Calculations on AcAs₂Cs₃O₇ (space group P3m1) with HSE06 yield a computed E_g^dir of 5.26 eV.
Calculations on the (010) surface of LaRh (space group Cmcm) with PBE yield a specific surface energy of 0.65 J m⁻².
With PBEsol, we obtain for a 1.15-micrometre layer of Ga₄As₃P containing 1 × 10¹⁵ dopant atoms per cubic centimetre a formation enthalpy from the binaries of 6.2 meV per atom.
Calculations on CuFeLa₂O₆ (space group R3̄) with r2SCAN+U yield a computed E_g^dir of 1.00 eV.
Calculations on AlClO (001) (space group Pmmn) with HSE06, with the vacuum from r2SCAN+rVV10 yield a HSE06 ionisation potential (IP) of 8.83 eV and an EA (HSE06) of 1.42 eV.
With r2SCAN, we obtain for interstitial H in ReOsAl3Si (space group Amm2) a binding energy (BE) of one additional H atom of -1.56 eV, a ΔV on adding one H atom of 3.5 Å^3 and a net spin moment change of the simulation cell after inserting one hydrogen atom of 0.00 Bohr magnetons.
Calculations on CeOs₄P₃ (space group P4/mmm) with r2SCAN yield an average volume per atom of 15.6 A^3/atom.
With r2SCAN, we obtain for HPdY (space group Cmcm) (NSP calculation) an average volume per atom of 15.3 A^3/atom.
Calculations on a 2:1 mixed CN/CF₃ monolayer on Si(111) with VASP (HSE06) yield an E_vac − E_VBM of 8.76 eV and an electron affinity (EA) of 7.59 eV.
Calculations on pyrite-type P₂Pt with r2SCAN+rVV10 yield a total magnetic moment per atom of 0.00 Bohr magnetons per atom.
With DD-r2SCANH with spin-orbit coupling, we obtain for alpha-HfIN a computed bandgap of 3.07 eV.
Experiment gives O6ThTi2 (C2/m) a volume of 12.86 Å³/atom (diffraction). Calculations on thorium brannerite (O₆ThTi₂) with r2SCAN+rVV10 yield an average volume per atom of 12.8 A^3/atom.
Calculations on SnS grown at 470 °C (anion share 0.5) with Na at a doping level of 10^19.85 cm⁻³ with our DFT code (r2SCAN) yield a log₁₀ of the valence-band hole concentration in cm⁻³ of 19.90, a log₁₀(compensating charge density/cm⁻³) of 14.37, a log₁₀(solubility/cm⁻³) of 20.41 and a supersaturation Δμ of -0.214 eV.
Calculations on PPd₈ (110) (space group Cmmm) with r2SCAN yield a work function of 4.73 eV.
Calculations on Si: silicon with 3 N added and 1 Si removed, in charge state +1, structure 56c89b with our DFT code (PBEsol) yield a ΔE vs. initial structure of -1.31 eV.
Calculations on BaCu₂O₂ (space group I4₁/amd) with the study of doping limits (r2SCAN, against HSE06's band edges) yield a p-type dopability limit above the valence band edge of -0.35 eV and an n-type doping limit below the conduction band minimum of 1.03 eV.